First-principles data

At the SOGGA level, Ag1 Ni4 [I4/m] shows a net spin moment of 0.4 μ_B/atom.

According to hybrid DFT (HSE06), Al4 Co1 Ni1 Rh2 [P4mm] has a net spin moment of 0.2 μ_B/atom.

According to DFT (r2SCAN), PbNiC2O6 [R-3m] (at 7.5 GPa) has a net spin moment of 0.2 μ_B/atom.

At the HISS level, Au4 Cu3 Fe1 [Pmmm] (remark: doubtful: it relaxed to a cell whose proportions differ from the given one's by over 8%) shows a net spin moment of 0.4 μ_B/atom.

According to DFT-PBEsol, Ba2 F6 Fe1 [I4/mmm] has a net spin moment of 0.4 μ_B/atom.

At the DFT (r2SCAN) level, Fe1 Mo1 [Pm-3m] shows a net spin moment of 1.1 μ_B/atom.

According to DFT-PBEsol, Au3 Co2 Cu5 Fe2 [Cm] (-0.5% biaxial strain in the (001) plane) has a net spin moment of 0.7 μ_B/atom.

According to OFR2, Ni4 Si3 Sr2 [I-4m2] has a net spin moment of 0.1 μ_B/atom.

At the r2SCAN+rVV10 level, Fe5 Pb1 [P4/mmm] shows a net spin moment of 2.3 μ_B/atom.

At the HSEsol level, Cr1 Cs2 F6 K1 [Fm-3m] shows a net spin moment of 0.3 μ_B/atom.

At the DFT (LDA) level, Fe1 Mn2 Pb1 [P4/mmm] shows a net spin moment of 1.9 μ_B/atom.

According to DFT-PBEsol, Co2 In1 Mn1 N1 [P4/mmm] (remark: doubtful) has a net spin moment of 0.4 μ_B/atom.

According to hybrid DFT (HSE06), Cr1 F2 Mn1 O2 [Cmmm] has a net spin moment of 1.2 μ_B/atom.

According to CAM-B3LYP, As2 Ca1 Fe1 O6 [R3] has a net spin moment of 0.4 μ_B/atom.

At the DFT (r2SCAN) level, Al1 Co1 Mn2 [F-43m] (-1.5% biaxial strain in the (110) plane) shows a net spin moment of 2.0 μ_B/atom. Measurements on unstrained Al1 Co1 Mn2 (F-43m) find a saturation moment per atom of 0.515 μB (polycrystal, 5 K, SQUID VSM magnetisation).

According to r2SCAN-L, In1 Ni2 Pd1 [P4/mmm] has a net spin moment of 0.2 μ_B/atom.

At the DFT-PBEsol level, Co5 Ir1 Ni1 [Cmmm] (+1% biaxial strain in the (100) plane) shows a net spin moment of 1.2 μ_B/atom.

According to DFT-PBEsol, Ag1 Ni4 Pt3 [P2/m] has a net spin moment of 0.4 μ_B/atom.

At the DFT (LDA) level, FeB2 (iron diboride) [P6/mmm] shows a net spin moment of 0.2 μ_B/atom.

According to DFT (r2SCAN), Co1 Mo1 Ru3 Ti3 [P4mm] (+1% biaxial strain in the (100) plane) has a net spin moment of 0.3 μ_B/atom.

According to DFT (LDA), Cu1 Ge1 Mn2 [P4/mmm] (spins parallel) has a net spin moment of 1.2 μ_B/atom.

At the HSE12 level, Ba1 Fe4 O7 [P63/m] (+1.5% uniaxial strain along [1-100]) (remark: not the ground state) shows a net spin moment of 1.7 μ_B/atom.

According to DFT-PBEsol, Cu1 Fe1 Pt1 Zn1 [I-4m2] has a net spin moment of 0.7 μ_B/atom.

According to TM, Hf1 Mn1 Pt1 [I4mm] has a net spin moment of 0.0 μ_B/atom.